First-principles data

Crystal & Symmetry & Case & Theory & Remark & Result & experiment \\
\hline
cubic CdO (cadmium oxide) & Fm-3m & (110)-oriented surface, d_slab = 11.8 Å & PBEsol & doubtful & density of states within about 0.2 eV of the Fermi level 0.134 states/eV per atom & - \\
cubic Li4Al3GaC4 (lithium aluminum gallium carbide) & P-43m & - & PBEsol & - & bulk modulus 133 GPa & - \\
TaSSe & P63mc & - & rev-vdW-DF2 & doubtful & density of states within about 0.4 eV of the Fermi level 0.629 states/eV per atom & - \\
(001) orthorhombic intermetallic PtSn4 surface & Ccce & d_slab = 9.6 Å & PBE & doubtful: it includes the strain energy of another functional's geometry & surface energy 0.57 J/m2 & - \\
(100) tetragonal Si5C surface & I-4m2 & d_slab = 3.6 Å, hydrogen termination & LDA & - & ionization energy 4.38 eV & - \\
monoclinic Mg3ZnO4 (magnesium zinc oxide) & C2/m & - & PBEsol & - & lattice constant a 9.904 Å; lattice constant b 2.991 Å; lattice constant c 5.174 Å; density 4.451 g/cm³; mean distance to the nearest neighbour 2.104 Å; β of the conventional cell 100.1 ° & - \\
zinc-blende InAs & - & - & optB88-vdW & - & volume 30.0 Å³/atom & volume 27.79 Å³/atom (diffraction) \\
monoclinic CsNaH2O2 & Pm & - & PBE+D4 & - & volume 19.0 Å³/atom & - \\
ZrPCl & P3m1 & O substituting for Cl, under +2.4% of biaxial strain in the (0001) plane, 1 in 9 & PBE+D3(BJ) & doubtful & net spin moment of the cell 0.991 μB & - \\
trigonal InGa3SeS3 & P3m1 & neutral In-on-Ga antisite defect (In(Ga)) (site 1 of 3), 32-atom supercell, elemental reference states & PBE+D3(BJ) & doubtful & formation energy 0.33 eV & - \\
monoclinic HfZrS4 (hafnium zirconium sulfide) & P2/m & freestanding sheet, thickness of 2 layers & PBE+D3(BJ) & - & calculated smallest direct gap 1.034 eV & - \\
trigonal GaAl2As3 (gallium aluminum arsenide) & P3m1 & (11-20)-oriented surface, d_slab = 10.1 Å & PBE & - & ionization energy 5.08 eV & - \\
monoclinic HfZrS2Te2 & Pm & freestanding sheet, layer count 1 & LDA & doubtful & work function 5.04 eV & - \\
rhombohedral CsGeBr3 & R3m & neutral Br interstitial (Br(i)), 35-site supercell & PBEsol & - & largest shift of a host atom 1.598 Å & - \\
hexagonal intermetallic NaLiHg & P-6m2 & neutral Li-on-Hg antisite defect (Li(Hg)), 36-atom supercell, elemental reference states & LAK & doubtful: it includes the strain energy of another functional's geometry & formation energy 0.22 eV & - \\
rhombohedral MgZnSe2 (magnesium zinc selenide) & R3m & - & SevenNet-0 (machine-learned potential) & - & elastic constant C44 16.85 GPa & - \\
tetragonal intermetallic PtCuAl4 & P4/mmm & - & PBE & - & lowest optical phonon at the zone centre (negative if imaginary) 107.3 cm⁻¹ & - \\
HfZrSiGeO8 & I-4m2 & - & PBE & - & density 5.934 g/cm³; mean distance to the nearest neighbour 1.783 Å; lattice constant a 6.719 Å; lattice constant c 6.179 Å; mean distance from Si to its 4 nearest neighbours 1.656 Å & - \\
rhombohedral SbScSe2Te & R3m & freestanding sheet, thickness of 2 layers & LDA & doubtful & work function 3.97 eV & - \\
tetragonal Zr2N (zirconium nitride) & P42/mnm & - & MACE-MPA-0 (machine-learned potential) & - & formation energy -1.26 eV/atom & - \\
HfZr2S6 (hafnium zirconium sulfide) & - & freestanding sheet & PW91 & - & ionization energy 6.38 eV & - \\
monoclinic Ta2TiVSi8 (tantalum titanium vanadium silicide) & Cm & - & PBEsol & - & volume 14.1 Å³/atom & - \\
monoclinic WAs2 (tungsten arsenide) & C2/m & (110)-oriented surface, d_slab = 9.3 Å & PBE & - & mean distance to the nearest neighbour 2.550 Å; distance between the film's outermost nuclei 8.448 Å; shortest distance between two atoms 2.457 Å & - \\
monoclinic TaNbO5 (tantalum niobium oxide) & P21/m & neutral O vacancy (V(O)) (site 4 of 4), 28-site supercell & PBE & doubtful & net spin moment of the cell 0.206 μB; largest spin moment on one atom 0.095 μB & - \\